{"compound": "ordered Zr0.25Ti0.75SO", "space_group": "Cm", "method": "SevenNet-0+D3(BJ) (machine-learned potential)", "bulk elastic modulus [GPa]": 30}
{"compound": "FeCoNi", "space_group": "I4mm", "experiment": "FeCoNi (alloy, Fm-3m): bulk modulus 177 GPa (from single-crystal sound velocities)", "method": "MACE-MPA-0 (machine-learned potential)", "bulk elastic modulus [GPa]": 173}
{"compound": "NiZnAl4", "space_group": "I422", "method": "MACE-MPA-0 (machine-learned potential)", "bulk elastic modulus [GPa]": 108}
{"compound": "Cs2TeBr3Cl3", "space_group": "Fmm2", "method": "DFT (PBEsol)", "bulk elastic modulus [GPa]": 11}
{"compound": "Ni2Cu5", "space_group": "R-3m", "method": "PET-OMat-S (machine-learned potential)", "bulk elastic modulus [GPa]": 161}
{"compound": "ordered Sn0.75Si0.25O2", "space_group": "C2", "method": "SevenNet-0 (machine-learned potential)", "bulk elastic modulus [GPa]": 7}
{"compound": "Se", "space_group": "Pm-3m", "experiment": "Se (hexagonal, P3121): bulk modulus 9.27 GPa (piston displacement)", "method": "r²SCAN+D4", "bulk elastic modulus [GPa]": 80}
{"compound": "TaNbVC2N", "space_group": "Pm", "method": "PET-OMat-S (machine-learned potential)", "bulk elastic modulus [GPa]": 254}
{"compound": "BaCa2NSb", "space_group": "P4/mmm", "method": "DFT (PBE)", "bulk elastic modulus [GPa]": 48}
{"compound": "ordered MgSi0.5Ge0.5O3", "space_group": "R3", "method": "rigid-ion Morse (force field)", "bulk elastic modulus [GPa]": 202}
{"compound": "ordered Ba0.5Sr0.5Zr0.5Ti0.5O3", "space_group": "F-43m", "method": "PBEsol+U", "bulk elastic modulus [GPa]": 173}
{"compound": "wurtzite CdSe", "space_group": "P63mc", "experiment": "bulk modulus 53 GPa", "method": "DFT (PBEsol)", "bulk elastic modulus [GPa]": 52}
{"compound": "HfSn3S5Se2Te", "space_group": "P1", "method": "PET-MAD-S 1.6 (machine-learned potential)", "bulk elastic modulus [GPa]": 41}
{"compound": "Ti6GaAl5", "space_group": "C2/m", "method": "DFT (PBEsol)", "bulk elastic modulus [GPa]": 122}
{"compound": "ordered Rb0.5K0.5Br", "space_group": "P4/mmm", "method": "DFT (r2SCAN)", "bulk elastic modulus [GPa]": 18}
{"compound": "Ta3NbV2N6", "space_group": "P321", "method": "PET-OMAD-S (machine-learned potential)", "bulk elastic modulus [GPa]": 294}
{"compound": "HfScW2V2", "space_group": "Imm2", "method": "PET-MAD-S 1.6 (machine-learned potential)", "bulk elastic modulus [GPa]": 151}
{"compound": "beta-MgCl2", "space_group": "P-3m1", "method": "PBE+D3(BJ)", "bulk elastic modulus [GPa]": 22}
{"compound": "CuAu7", "space_group": "Fm-3m", "method": "EAM (force field)", "bulk elastic modulus [GPa]": 165}
{"compound": "In4GaP2As3", "space_group": "Imm2", "method": "PET-OMat-S (machine-learned potential)", "bulk elastic modulus [GPa]": 54}
{"compound": "rock-salt CaSe", "space_group": "Fm-3m", "experiment": "bulk modulus 51 GPa (equation of state)", "method": "DFT (PBEsol)", "bulk elastic modulus [GPa]": 52}
{"compound": "ordered Cd0.4Hg0.2Zn0.4S", "space_group": "R3m", "method": "Stillinger-Weber (force field)", "bulk elastic modulus [GPa]": 78}
{"compound": "ordered In0.25Ga0.25Al0.5Sb", "space_group": "R3m", "method": "PET-MAD-S 1.6 (machine-learned potential)", "bulk elastic modulus [GPa]": 48}
{"compound": "Pd2Ni3", "space_group": "C2/m", "method": "MACE-MPA-0 (machine-learned potential)", "bulk elastic modulus [GPa]": 179}